Simulation summary

MgLaIrGe₂ [I4̄m2]
functional: TPSS
V/N: 19.7 Å³/atom

Mg₄Co [Ibam]
functional: r2SCAN
remark: doubtful
V/N: 19.4 Å³/atom

Ba₄In [I4/m]
functional: PET-OMAD-S (machine-learned potential)
V/N: 49.6 Å³/atom

Au7Co [Fm-3m]
functional: HSE06
remark: not the ground state
V/N: 17.1 Å³/atom

BeCu₂GeS₄ [Aem2]
functional: PBEsol
remark: doubtful: it relaxed to a cell whose proportions differ from the given one's by over 8%
V/N: 16.9 Å³/atom

C₄O₂Se₄ [P2₁/c], -0.75% biaxial strain in the (010) plane
functional: rVV10
V/N: 18.6 Å³/atom

LaFeIrSi₂ [C2]
functional: PET-OMat-S (machine-learned potential)
V/N: 17.1 Å³/atom

Hf₅Fe [C2/m]
functional: PBEsol
V/N: 19.3 Å³/atom

Ta₄ReS₁₀ [Cm]
functional: rVV10
V/N: 19.5 Å³/atom

C₅H₅ClIP [P2₁/m]
functional: PET-OMAD-S+D3(BJ) (machine-learned potential)
V/N: 14.6 Å³/atom

CaO₂ [I4₁/amd]
functional: LDA
V/N: 16.0 Å³/atom

V₃FeCo₄ [I4/mmm], at 5 GPa
functional: MACE-MPA-0 (machine-learned potential)
V/N: 11.1 Å³/atom

wurtzite InAs [P63mc]
functional: optB88-vdW
V/N: 29.5 Å³/atom
measured: InAs (F-43m): volume 27.79 Å³/atom (diffraction)

InPbBi [Cm]
functional: PBEsol
V/N: 29.8 Å³/atom

BaAu2VSe4 [I222], spins alternating (001) planes
functional: PBEsol
V/N: 25.9 Å³/atom

FePtNi₂Si₅ [Imm2]
functional: PBEsol
V/N: 13.3 Å³/atom